{"compound": "Hf6Mn3NiIr2", "space_group": "Immm", "method": "r2SCAN meta-GGA", "density of electronic states g(E) within roughly 0.4 eV on either side of the Fermi level [states/eV per atom]": 0.382, "spin polarization near the Fermi level [%]": 16.85, "largest normal-mode wavenumber at the simulation cell's Brillouin-zone center [1/cm]": 229.9, "largest single-site spin moment (m_max) [μB]": 0.797, "alloy formation enthalpy from the Fm-3m parent compounds Hf2MnIr and Hf2MnNi [meV/atom]": 1.166}
{"compound": "HfCr2N", "space_group": "P4/nmm", "method": "HSE06 hybrid DFT", "frequency of the lowest Γ-point optical mode (negative values denote imaginary frequencies) [1/cm]": 43.44}
{"compound": "Cs3RbTl2In2Te4", "space_group": "Pm", "method": "DFT-LDA", "average volume per atom [Å^3/atom]": 40.7}
{"compound": "wurtzite cadmium(II) selenide", "space_group": "P63mc", "system": "uniaxially strained by -1% along [1-100]", "method": "M05-2X", "calculated bandgap energy [eV]": 3.81, "lab value": "unstrained CdSe (P63mc): band gap = 1.74 eV (300 K)"}
{"compound": "magnesium thioindate (MgIn2S4)", "space_group": "P-42m", "method": "BLYP", "G_H [GPa]": 18.01, "VRH-averaged elastic modulus E [GPa]": 45.43, "elastic constant C11 [GPa]": 47.56, "elastic constant C12 [GPa]": 28.79, "elastic constant C13 [GPa]": 22.68}
{"compound": "TiTaAuC", "space_group": "R3m", "method": "r2SCAN meta-GGA", "E_form [eV/atom]": -0.65}
{"compound": "NbMnGa", "space_group": "I4mm", "method": "r2SCAN meta-GGA", "remark": "doubtful: it relaxed to a cell whose proportions differ from the given one's by over 8%", "density of electronic states g(E) within roughly 0.2 eV on either side of the Fermi level [states/eV per atom]": 0.604, "avg. Fermi velocity v_F [10⁵ m/s]": 2.627, "spin polarization near the Fermi level [%]": -4.51, "G_H [GPa]": 52.74, "VRH-averaged elastic modulus E [GPa]": 137.9, "elastic constant C11 [GPa]": 147.8}
{"compound": "AlYO3", "space_group": "R-3", "method": "DFT (PBEsol)", "E_form [eV/atom]": -3.30, "lab value": "AlYO3 (perovskite, Pnma): formation enthalpy = -1813.4 kJ/mol (298 K)"}
{"compound": "B1 cadmium monoxide", "system": "-2.25% (110) biaxial strain", "method": "rev-vdW-DF2", "density of electronic states g(E) within roughly 0.2 eV on either side of the Fermi level [states/eV per atom]": 0.201, "avg. Fermi velocity v_F [10⁵ m/s]": 2.243, "energy relative to the unstrained structure [meV/atom]": 8.320, "⟨σ_∥⟩ (tension positive) [GPa]": -4.461}
{"compound": "strontium scandate (SrSc2O4)", "space_group": "C2/m", "method": "rVV10", "frequency of the lowest Γ-point optical mode (negative values denote imaginary frequencies) [1/cm]": 45.08}
{"compound": "SnCd4Se5", "space_group": "I-4", "method": "B3LYP", "calculated smallest valence-to-conduction band gap at the same k-point [eV]": 2.514}
{"compound": "spinel ZnGa2O4", "space_group": "Fd-3m", "method": "r2SCAN meta-GGA", "E_form [eV/atom]": -2.01}
{"compound": "AlNbO4", "space_group": "Cmmm", "system": "+1.5% uniaxial strain along [100]", "method": "DFT (PBEsol)", "frequency of the lowest Γ-point optical mode (negative values denote imaginary frequencies) [1/cm]": 59.21}
{"compound": "K2C4N4IBr", "space_group": "C2/m", "method": "PBE0+SOC", "remark": "doubtful: it includes the strain energy of another functional's geometry", "alloy formation enthalpy from the C2/m parent compounds KC2N2I and KC2N2Br [meV/atom]": 0.690}
{"compound": "LaY3Sb2Se2", "space_group": "Pm", "method": "PET-OMat-S (machine-learned potential)", "E_form [eV/atom]": -1.51}
{"compound": "Hf2ZrN", "space_group": "Immm", "method": "rVV10", "density of electronic states g(E) within roughly 0.2 eV on either side of the Fermi level [states/eV per atom]": 0.665, "avg. Fermi velocity v_F [10⁵ m/s]": 3.020}
{"compound": "CdGe2Br6", "space_group": "C2/m", "method": "r2SCAN+rVV10", "average distance from the Br site to its 3 nearest neighbors [Å]": 2.803}
{"compound": "HfRhPdZn", "space_group": "I-4m2", "method": "r2SCAN meta-GGA", "basal-plane ρλ [10⁻¹⁶ Ω m²]": 43.29, "ρλ product along [001] [10⁻¹⁶ Ω m²]": 6.042}
{"compound": "GeSi2", "space_group": "I-4m2", "system": "-2% (001) biaxial strain", "method": "r2SCAN meta-GGA", "average volume per atom [Å^3/atom]": 20.3}
{"compound": "HfPt2S5Se", "space_group": "P3m1", "method": "HSE06+D3(BJ)", "calculated bandgap energy [eV]": 0.25}
{"compound": "Ga4PAsSb2", "space_group": "Pmm2", "system": "+0.75% uniaxial strain along [010]", "method": "HSE06 hybrid DFT", "lattice parameter along the a axis [Å]": 4.140, "unit cell dimension b [Å]": 8.346, "c lattice constant [Å]": 5.840, "mass density [g/cm^3]": 5.170, "⟨d_NN⟩ [Å]": 2.490, "d_min(As–first shell) [Å]": 2.493}
{"compound": "Au2ZrAl", "space_group": "P4/mmm", "method": "MS1", "E_form [eV/atom]": -0.67}
{"compound": "CdCN2", "space_group": "R-3m", "system": "-1.5% biaxial strain in the (11-20) plane", "method": "HSE06 hybrid DFT", "calculated smallest valence-to-conduction band gap at the same k-point [eV]": 3.683}
{"compound": "Zr2WRh", "space_group": "P4/mmm", "method": "HSE06 hybrid DFT", "elastic constant C13 [GPa]": 119.2, "elastic constant C33 [GPa]": 287.1, "elastic constant C44 [GPa]": 62.40, "polycrystalline Poisson's ratio ν (Hill average)": 0.362, "polycrystalline longitudinal elastic wave velocity v_l [km/s]": 4.832, "polycrystalline shear wave velocity [km/s]": 2.249}
{"compound": "In5P4Sb", "space_group": "I-4m2", "method": "r2SCAN meta-GGA", "lattice parameter along the a axis [Å]": 4.271, "c lattice constant [Å]": 30.12, "mass density [g/cm^3]": 4.954, "⟨d_NN⟩ [Å]": 2.596, "d_min(Sb–first shell) [Å]": 2.769, "distance from Sb to its farthest first-shell neighbor [Å]": 2.769}
{"compound": "Ag3Cd2BiO6", "space_group": "C2/m", "system": "-1% (010) biaxial strain", "method": "r2SCAN meta-GGA", "lattice parameter along the a axis [Å]": 5.776, "unit cell dimension b [Å]": 10.25, "c lattice constant [Å]": 6.620, "mass density [g/cm^3]": 7.593, "⟨d_NN⟩ [Å]": 2.100, "d_min(Bi–first shell) [Å]": 2.111}
{"compound": "1T-palladium diselenide", "space_group": "P-3m1", "system": "uniaxially strained by -2% along [0001]", "method": "DFT-LDA", "average volume per atom [Å^3/atom]": 18.5, "lab value": "unstrained PdSe2 (Pbca): volume = 21.20 Å³/atom (diffraction)"}
{"compound": "NaLi2MoF6", "space_group": "R-3", "system": "uniaxially strained by +1.5% along [0001]", "method": "r2SCAN meta-GGA", "largest single-site spin moment (m_max) [μB]": 1.996, "energy relative to the unstrained structure [meV/atom]": 0.694, "longitudinal stress in uniaxial tension (+) or compression (−) [GPa]": 1.247}
{"compound": "Sb2SeTe2", "space_group": "C2/m", "method": "HSE06+D3(BJ)", "remark": "doubtful: the gap is so narrow that the bands may be crossed or inverted", "calculated bandgap energy [eV]": 0.11, "lab value": "Sb2SeTe2 (R-3m): band gap = 0.34 eV (296 K, optical transmission)"}
{"compound": "RbK2InCl4", "space_group": "P2/m", "system": "(001) in-plane biaxial strain of +1.5%, no out-of-plane cell relaxation", "method": "MVS", "calculated smallest valence-to-conduction band gap at the same k-point [eV]": 3.906}
{"compound": "strontium carbonate (SrCO3)", "space_group": "R3m", "method": "r2SCAN meta-GGA", "calculated bandgap energy [eV]": 5.12}
{"compound": "gamma-magnesium orthogermanate", "system": "uniaxially strained by +2.4% along [001]", "method": "DFT (PBEsol)", "calculated bandgap energy [eV]": 3.14, "lab value": "Mg2GeO4 (spinel, Fd-3m): optical gap = 5.1 eV (film, spectroscopic ellipsometry)"}